Simulation summary

compound; symmetry; case; experiment; theory; remark; cell volume per atom [A^3/atom]
triuranium silicide (U3Si); #140; -; volume 19.77 Å³/atom (diffraction); GGA-PBEsol; -; 18.4
Mg3Y2O6; #160; -; -; r²SCAN; -; 13.6
TiCo5Pt4; #123; -; -; PET-OMat-S (machine-learned potential); -; 13.4
Si2GeC3; #8; +1.6% biaxial strain parallel to (100); -; GGA-PBEsol; -; 11.2
LaZnAl2Ga; #107; -; -; PET-OMAD-S (machine-learned potential); -; 19.3
CoRu5Sn6; #12; -2.4% biaxial strain parallel to (001); -; HSE; doubtful; 18.8
ordered Al0.25In0.75Br3; #5; +2.4% biaxial strain parallel to (100); -; r²SCAN+D3(BJ); -; 31.5
xenon (Xe); #229; -; -; r²SCAN+D4; -; 64.0